Sr<sub>2</sub>SnTiO<sub>6</sub> [#225]
functional: GGA-PBE
volume: 13.0 Å³/atom

Zr2Ag [I4/mmm]
functional: PET-MAD-S 1.6 (machine-learned potential)
volume: 21.4 Å³/atom
experimental value: volume 21.08 Å³/atom (diffraction)

ordered Si<sub>0.125</sub>Ge<sub>0.875</sub> [#215]
functional: GGA-PBE
volume: 23.5 Å³/atom

PbMg5TeSSe4 [Cm]
functional: GGA-PBEsol
volume: 28.4 Å³/atom

CuPt-ordered In<sub>0.5</sub>Al<sub>0.5</sub>P [#160]
functional: GGA-PBEsol
volume: 22.8 Å³/atom

ordered Sn<sub>0.5</sub>Ge<sub>0.5</sub>Se [#11]
functional: rev-vdW-DF2
volume: 25.5 Å³/atom

BaCaTi<sub>2</sub>O<sub>6</sub> [#123]
functional: rigid-ion Morse (force field)
volume: 12.1 Å³/atom

Ta<sub>3</sub>TiZn<sub>2</sub>Si<sub>2</sub> [#42]
functional: GGA-PBEsol
volume: 15.1 Å³/atom

Cd<sub>2</sub>ZnS<sub>2</sub>Se [#44]
functional: Stillinger-Weber (force field)
volume: 24.1 Å³/atom

TiZrO4 [I-4m2]
functional: vdW-DF2
volume: 13.7 Å³/atom

LaPdRuSn<sub>2</sub> [#119]
functional: GGA-PBE
volume: 22.9 Å³/atom

Al2CTe [R3m]
functional: PET-OMAD-S (machine-learned potential)
volume: 19.0 Å³/atom